First-principles data

| crystal | symmetry | case | observed | theory | remark | result |
|---|---|---|---|---|---|---|
| cubic GaTi3C | Pm-3m | - | - | PET-OMat-S (machine-learned potential) | - | energy of formation -0.7 eV per atom |
| cubic MoMnBa2O6 | Fm-3m | - | - | GGA-PBEsol | doubtful: the k-mesh, or the interpolation on it, may be too coarse | shear modulus (Hill average) 44.10 GPa; Young's modulus (Hill average) 113.8 GPa; elastic constant C11 107.8 GPa; elastic constant C12 82.13 GPa |
| tetragonal AlCu2Ti | P4/mmm | - | AlCu2Ti (Fm-3m): volume 13.66 Å³/atom (diffraction) | r²SCAN | - | volume 14 Å³ per atom |
| cubic CoBa2PO6 | Fm-3m | spins ferromagnetic | - | GGA-PBEsol | - | energy of formation -2.1 eV per atom |
| trigonal NiSr2F6 | P-3m1 | - | - | GGA-PBEsol | - | energy of formation -3.1 eV per atom |
| MoH3F3 | R3m | at 4 GPa | - | rev-vdW-DF2 | - | hole mass (harmonic mean over directions) 1.494 m_e |
| rhombohedral AlZnCoBa | R3m | +1.5% biaxial strain in the (11-20) plane | - | CHGNet 0.3.0 (machine-learned potential) | - | energy relative to the unstrained cell 1.999 meV/atom; mean in-plane stress, positive in tension 0.912 GPa |
| rhombohedral TaHfC2 | R-3m | - | - | GGA-PBEsol | - | volume 12 Å³ per atom |
| orthorhombic Sn2GeC5 | Imm2 | - | - | r²SCAN | - | energy of formation 1.0 eV per atom |
| hexagonal Al2Ni4HfSc | P-6m2 | - | - | GGA-PBEsol | - | energy of formation -0.6 eV per atom |
| monoclinic ScCsH2P2O8 | P21/c | - | - | HSEsol+SOC | - | theoretical band gap 7.1 eV |
| InGaZnO4 | R3m | -3% biaxial strain in the (11-20) plane | InGaZnO4 (R-3m): density 6.1 g/cm³ (single crystal, epitaxial film, X-ray reflectivity) | r²SCAN | - | lattice constant a 3.275 Å; lattice constant c 25.03 Å; density 6.524 g/cm³; mean distance to the nearest neighbour 1.956 Å; shortest distance from In to its first shell of neighbours 2.141 Å; longest distance from In to its first shell of neighbours 2.203 Å |